When tetragonal perovskite CsAgF3 is calculated with DFT-PBE, the cell volume per atom is 19 Å³ per atom. In experiments on it, the volume is 17.94 Å³/atom (diffraction).

When ordered Hg0.25Zn0.75Te (Cm) is calculated with PET-MAD-S 1.6 (machine-learned potential), the cell volume per atom is 30 Å³ per atom.

When KLaHf2O6 (Imm2) is calculated with DFT-PBE, the cell volume per atom is 14 Å³ per atom.

We ran DFT-PBE on CoPtSi2 (P21) and found that its cell volume per atom is 13 Å³ per atom.

We ran SevenNet-0 (machine-learned potential) on PtNiAl2 (I4/mmm) and found that its cell volume per atom is 13 Å³ per atom.

We ran DFT-PBE on SnGeSi4O12 (C2) and found that its cell volume per atom is 14 Å³ per atom.

When ordered Ta0.5Nb0.5P (Cm) is calculated with SevenNet-l3i5 (machine-learned potential), the cell volume per atom is 16 Å³ per atom.

We ran DFT-PBEsol on Cs2HfTiBr6 (P-3m1) and found that its cell volume per atom is 31 Å³ per atom.

When Fe3Co2Pd (P4/mmm) is calculated with PET-OMat-S (machine-learned potential), the cell volume per atom is 12 Å³ per atom.

When ordered Ge0.25Si0.75O2 (C2/m) is calculated with rigid-ion Morse (force field), the cell volume per atom is 9 Å³ per atom.

We ran SevenNet-l3i5 (machine-learned potential) on NaYbS2 (R-3m) and found that its cell volume per atom is 23 Å³ per atom. In experiments on it, the volume is 21.68 Å³/atom (293 K, diffraction).

We ran PET-MAD-S 1.6 (machine-learned potential) on IrTe2 (P-3m1) and found that its cell volume per atom is 25 Å³ per atom. In the lab, IrTe2 (C2) shows a volume of 23.77 Å³/atom (100 K, diffraction).